Computed values

Formula; Symmetry; System; measured; Method; Remark; Result
orthorhombic Ga2BiPO8; Cmmm, no. 65; -; -; GGA-PBEsol; -; atomic volume 10.1 Å^3/atom
tetragonal NaLiRaSnSe4; I-4, no. 82; +1.2% [001] uniaxial strain; -; DD-PBE0; -; calculated minimum direct band gap 3.329 eV
indium nitride; -; -; volume 15.39 Å³/atom (diffraction); r2SCAN+rVV10+SOC; -; atomic volume 15.4 Å^3/atom
Ba2As; I4/mmm; -1.5% biaxial strain in the (100) plane; -; DFT-LDA; -; calculated band-gap energy 0.00 eV
In4Co4BiSb3; P-43m; +1% uniaxial strain along [110]; -; GGA-PBEsol; -; lowest zone-center optical phonon frequency (negative if imaginary) 58.37 cm^-1
TaPd2; I4/mmm; -; -; MACE-MPA-0 (machine-learned potential); -; enthalpy of formation -0.47 eV atom⁻¹
tetragonal HfCuGa2; P4/mmm, no. 123; -; -; PET-OMAD-S (machine-learned potential); -; bulk elastic modulus 118 GPa
monoclinic Ca4LaB3O10; Cm, no. 8; 10 GPa; -; GGA-PBEsol; without LO-TO splitting; highest optical phonon frequency at Γ 1371 cm^-1
monoclinic AgInSSe; Cc, no. 9; -; -; HSE; -; atomic volume 26.5 Å^3/atom
rhombohedral Ba2SrIn3Sn3H3; R3, no. 146; -; -; SCAN; -; directionally averaged hole effective mass (harmonic mean) 0.055 m₀
monoclinic ordered Mg0.4Zn0.6O; Cm, no. 8; -; -; GGA-PBEsol; -; low-frequency dielectric constant 8.1
trigonal V2W; P-3m1, no. 164; -; -; GGA-PBEsol; -; "orientation-averaged ρλ product 5.315 10⁻¹⁶ Ω m²; product of resistivity and electron mean free path in the ab plane 5.209 10⁻¹⁶ Ω m²; ρλ product along [001] 5.541 10⁻¹⁶ Ω m²; Poisson's ratio from the Hill-averaged bulk and shear moduli 0.379; longitudinal sound velocity v_l (polycrystalline) 5.308 km s⁻¹; polycrystalline shear wave velocity 2.348 km s⁻¹"
zircon-type lutetium orthovanadate; -; uniaxial strain ∥ [110]: +2%, transverse dimensions constant; unstrained LuVO4 (I41/amd): highest zone-centre phonon 900 cm⁻¹ (single crystal, polarized micro-Raman spectroscopy); GGA-PBEsol; without LO-TO splitting; highest optical phonon frequency at Γ 890 cm^-1
cubic Cs2NaInH6; Fm-3m, no. 225; 3 GPa; -; PBEsol+D3(BJ)-ATM; -; low-frequency dielectric constant 9.0
monoclinic HfMnAu4; C2/m, no. 12; shear strain of +4.5% between the [010] and [100] directions; -; DFT-LDA; -; magnetization M 0.69 μ_B/atom
trigonal Zr3SSe5; P3m1, no. 156; -; -; rVV10; -; atomic volume 25.5 Å^3/atom